First-principles data

Within DFT-PBE, Ag2InGaS4 (silver indium gallium sulfide) [I-4, No. 82] is found to have a conduction-band effective mass of 0.11 m0. wurtzite ZnS (+1.5% axial strain in the [1-100] direction) was studied in DFT (LDA), where its conduction-band effective mass equals 0.17 m0. As measured, unstrained ZnS (P63mc) has an electron mass of 0.28 m_e (experimental value quoted from Madelung's 1992 compilation). ScHf2NbO8 (scandium hafnium niobium oxide) [Cmm2, No. 35] was studied in DFT (LDA) (remark: doubtful), where its conduction-band effective mass equals 0.98 m0. Sr2MgB2O6 [C2/m, No. 12] (-0.75% biaxial strain parallel to (010)) was studied in DFT-PBE, where its conduction-band effective mass equals 0.51 m0. GaB4P5 [Cm, No. 8] was studied in PBE+D3, where its conduction-band effective mass equals 0.30 m0. KLaHfTiO6 [F-43m] (at 2 GPa) was studied in DFT (r2SCAN) (remark: doubtful), where its conduction-band effective mass equals 0.66 m0. Within DFT-PBEsol, ScBi2InO6 (scandium bismuth indium oxide) [R-3, No. 148] is found to have a conduction-band effective mass of 0.54 m0. Within DFT (r2SCAN), In4AlPAs4 [Cm] (-1% biaxial strain in the (010) plane) is found to have a conduction-band effective mass of 0.05 m0. Within DFT-PBE, Mg2GaAl3O8 [C2/m] (-2.4% biaxial strain in the (100) plane, other dimensions held) is found to have a conduction-band effective mass of 0.35 m0. YGaAlN3 [Cm] (+3% uniaxial strain along [100]) was studied in mBJ, where its conduction-band effective mass equals 0.79 m0. Mg3H4O5 [P-3m1, No. 164] (+1.6% axial strain in the [1-100] direction) was studied in PBEsol+D3, where its conduction-band effective mass equals 0.41 m0. Within r²SCAN+rVV10, W2Se3S [Cm, No. 8] (remark: doubtful) is found to have a conduction-band effective mass of 0.54 m0.